LDA run on zinc-blende GaN (F-43m), +3% biaxial strain in the (110) plane finished: cell volume per atom = 12.0 Å3/atom; vs experiment: unstrained GaN (P63mc): volume 11.52 Å³/atom (diffraction)
GGA-PBEsol run on AlHf (Imma, #74) finished: cell volume per atom = 18.6 Å3/atom
GGA-PBE run on ordered TaAs0.5P0.5 (Imm2, #44) finished: cell volume per atom = 16.8 Å3/atom
GGA-PBE run on AlNbW2 (Fm-3m, #225) finished: cell volume per atom = 16.3 Å3/atom
MACE-MPA-0 (machine-learned potential) run on Ba2S3 (I41md) finished: cell volume per atom = 30.0 Å3/atom
SevenNet-l3i5 (machine-learned potential) run on O3PbRuS (Amm2, #38) finished: cell volume per atom = 15.4 Å3/atom
GGA-PBEsol run on ordered Ga0.75Al0.25P (P3m1, #156) finished: cell volume per atom = 20.2 Å3/atom
r2SCAN+D3(BJ) run on ordered In0.5Ga0.5S0.125Se0.875 (P3m1, #156), (0001) plane strained biaxially by -1.5% finished: cell volume per atom = 26.0 Å3/atom
GGA-PBE run on B2RhV2 (Pnnm, #58) finished: cell volume per atom = 10.2 Å3/atom
LDA run on GeSi11 (C2, #5) finished: cell volume per atom = 19.8 Å3/atom
PBE+D3(BJ) run on ordered PtReS3.5Se0.5 (P3m1, #156) finished: cell volume per atom = 18.0 Å3/atom
r²SCAN run on CaZnAsF (P-6m2), at 6 GPa finished: cell volume per atom = 22.4 Å3/atom
MACE-MPA-0 (machine-learned potential) run on Gd3LaO6 (P3m1, #156) finished: cell volume per atom = 15.0 Å3/atom
GGA-PBEsol run on MgAlSe2I (P2/m) finished: cell volume per atom = 27.0 Å3/atom
GGA-PBE run on CaCd2As2 (P-3m1), -1.5% biaxial strain in the (0001) plane finished: cell volume per atom = 24.3 Å3/atom; vs experiment: unstrained CaCd2As2 (P-3m1): volume 23.99 Å³/atom (diffraction)
PBE+D3(BJ) run on CO2Ti2 (I-4m2, #119), (110) plane strained biaxially by -2.4% finished: cell volume per atom = 12.2 Å3/atom